| Crystal | Symmetry | Case | Method | Remark | Result | measured |
|---|---|---|---|---|---|---|
| Cd2PCl | P3m1 | - | PBE+D3(BJ) | - | density 4.356 g/cm³; mean distance to the nearest neighbour 2.545 Å; lattice constant a 4.318 Å; lattice constant c 6.875 Å; mean distance from the Cd site to its first shell of neighbours 2.608 Å | - |
| rhombohedral barium titanium oxide | R3m | biaxially strained by +4.5% in the (0001) plane | PBEsol0 | - | calculated band gap 4.74 eV | unstrained BaTiO3 (P4mm): band gap 3.3 eV |
| Y2C2IBr | - | ultrathin sheet, uniaxially strained in-plane by +1.5%, normal to a shortest lattice vector | PBE | doubtful | work function 4.59 eV | - |
| WMoS4 | P-6m2 | - | rev-vdW-DF2 | - | volume 17.9 Å³ per atom | - |
| LaAgTi2O6 | P4/mmm | biaxially strained by +3.6% in the (001) plane | MACE-MPA-0+D3(BJ) (machine-learned potential) | - | energy relative to the unstrained cell 28.61 meV/atom; mean in-plane stress, positive in tension 10.24 GPa | - |
| TaNbN2 | Pmm2 | -1.2% biaxial strain in the (100) plane | PET-MAD-S 1.6 (machine-learned potential) | - | energy relative to the unstrained cell 6.382 meV/atom; mean in-plane stress, positive in tension -7.935 GPa | - |
| α-trisilicon tetranitride | P31c | (0001)-plane biaxial strain: +1%, cell clamped out of plane | HSE06@PBE | - | calculated smallest direct gap 6.008 eV | unstrained Si3N4 (P31c): optical gap 5.6 eV (powder, diffuse reflectance edge) |
| Mo2Ru3Co | Cm | - | PBE | - | lattice constant a 9.807 Å; lattice constant b 2.744 Å; lattice constant c 6.401 Å; density 11.02 g/cm³; mean distance to the nearest neighbour 2.630 Å; β of the conventional cell 104.2 ° | - |
| wurtzite InP | P63mc | +2% uniaxial strain along [0001], other dimensions held | Vashishta (force field) | - | energy relative to the unstrained cell 4.293 meV/atom; uniaxial stress, positive in tension 2.625 GPa | - |
| Ba2SnPbO6 | Fm-3m | biaxially strained by -2% in the (001) plane | PET-MAD-S 1.6+D3(BJ) (machine-learned potential) | - | energy relative to the unstrained cell 11.99 meV/atom; mean in-plane stress, positive in tension -6.659 GPa | - |
| rock-salt silver monobromide | - | biaxially strained by -1% in the (111) plane | AM05 | - | mean electron mass 0.19 electron masses | unstrained AgBr (Fm-3m): electron mass 0.289 m_e (polaron mass, cyclotron resonance) |
| β-NiMn | - | biaxially strained by -2% in the (001) plane | PET-OMat-S (machine-learned potential) | - | lowest optical phonon at the zone centre (negative if imaginary) 241.1 cm⁻¹ | - |
| Ga5AlP4As2 | Cm | biaxially strained by -4.5% in the (100) plane | r2SCAN | - | calculated band gap 1.23 eV | - |
| Ga3PAs2 | P3m1 | - | PBE+D3 | - | volume 22.5 Å³ per atom | - |
| Hf3SnO8 | P-4m2 | - | r2SCAN | - | volume 11.1 Å³ per atom | - |
| 4H-carborundum | - | biaxially strained by +3.6% in the (0001) plane | LDA | - | mean electronic relative permittivity 7.350 | unstrained SiC (4-layer polytype, P63mc): electronic permittivity 6.78 (along c, fit to measured refractive indices) |
| Ge3Si | P-6m2 | - | PET-OMat-S (machine-learned potential) | - | lowest optical phonon at the zone centre (negative if imaginary) 51.69 cm⁻¹ | - |
| LaAlTe3 | P3m1 | - | MACE-MPA-0+D3(BJ) (machine-learned potential) | - | energy of formation -0.82 eV per atom | - |
| Rb4Si2GeCS2 | Cm | uniaxial [100] strain of +2.4%, laterally clamped | PBE+D3 | doubtful | hole mass (harmonic mean over directions) 1.861 m_e | - |
| AuCuSn8 | C222 | - | PBEsol | - | density of states within about 0.2 eV of the Fermi level 0.423 states/eV per atom | - |
| EuPt3As | P4/nmm | - | PBE+U | - | net moment 1.39 μB per atom | - |
| ordered Si0.25Ge1.75Mo | Pm | biaxially strained by +4.5% in the (001) plane | PBEsol | - | density of states within about 0.4 eV of the Fermi level 0.180 states/eV per atom; energy relative to the unstrained cell 62.09 meV/atom; mean in-plane stress, positive in tension 13.38 GPa | - |
| ordered MgSe0.5S0.5 | P-4m2 | - | PET-MAD-S 1.6+D3(BJ) (machine-learned potential) | - | shear modulus (Hill average) 18.83 GPa; Young's modulus (Hill average) 50.54 GPa; elastic constant C11 85.98 GPa; elastic constant C12 28.54 GPa; elastic constant C13 46.39 GPa; elastic constant C33 66.36 GPa | - |
| MgZn3O4 | P3m1 | +4.5% uniaxial strain along [0001] | GW (G0W0@PBEsol) | - | calculated band gap 2.29 eV | MgZn3O4 (alloy, P63mc): band gap 3.83 eV (film, optical absorption) |